Task: estimate the r2SCAN result for MgAl2Ge2 [P-3m1].
Answer: net magnetization 0.00 μ_B/atom

Q: What does r2SCAN give for Ag3Hg [P63/mmc]?
A: The crystal density is 11.90 g/cc, the energy above the convex hull of competing phases is 11 meV per atom, the cohesive energy per atom is 2.25 eV per atom and the D(E_F) is 0.24 per eV per atom.
Experimentally, Ag3Hg (luanheite) has a density of 12.57 g/cm³ (from X-ray cell).

Q: What does r2SCAN give for a Fe₄Zn(101̄4) slab [R3̄m]?
A: The E_surf is 2.12 J/m^2.

Q: What does r2SCAN give for NaSm₃Ti₂Sb₂O₁₄ [P2/c]?
A: The crystal density is 6.28 g/cc and the energy above the convex hull of competing phases is -11 meV per atom.

Q: What does linear response in r²SCAN give for PrPd₂Ga₃ [P6/mmm]?
A: The electron-phonon coupling constant λ is 0.54.

Q: What does r2SCAN give for Nb4CoP [P4/mcc]?
A: The cell volume per atom is 15.6 Å³ per atom.
Measurements on Nb4CoP (P4/mcc) find a volume of 15.58 Å³/atom (diffraction).

Q: What does HSE06 give for IrSbTe [P2₁3]?
A: The κ_L along the highest-κ_L direction (BTE, HSE06, 300 K) is 22.44 W m-1 K-1.

Q: What does strained cells' stresses (r²SCAN+rVV10) give for ordered Mg₀.₂₅Hg₀.₂₅Cd₀.₅Se [I4̄2m]?
A: The AMSET input longitudinal modulus is 72 GPa.

Q: What does r2SCAN give for Na₈BeAl₄Si₇O₂₄Cl₂ [P4̄]?
A: The modulus of elasticity in shear is 29 GPa and the Young's modulus E is 64 GPa.

Q: What does r²SCAN+rVV10 give for Ag₂HgSiTe₃S [Cm]?
A: The cell volume per atom is 28.5 Å³ per atom.

Task: estimate the ensemble Monte Carlo (on r²SCAN's valleys corrected by HSE06) result for ZnBe₂Se₃ [Cc].
Answer: relative decrease in electron velocity between the peak-velocity field and twice that field 11 %, maximum of the electron velocity–field curve 1.38 10⁷ cm/s, field required for 90% of maximum electron velocity 80 kV/cm, MC-simulated electron mobility μ_n along the applied field 340 cm²/Vs, mean electron energy ⟨E⟩ (F = 100 kV/cm) 0.125 eV and electron v_avg from x = 0 to 50 nm under an applied field of 100 kV/cm 1.34 10⁷ cm/s

Task: estimate the HSE06 result for KInTe₂ [I4̄2d].
Answer: theoretical bandgap 1.86 eV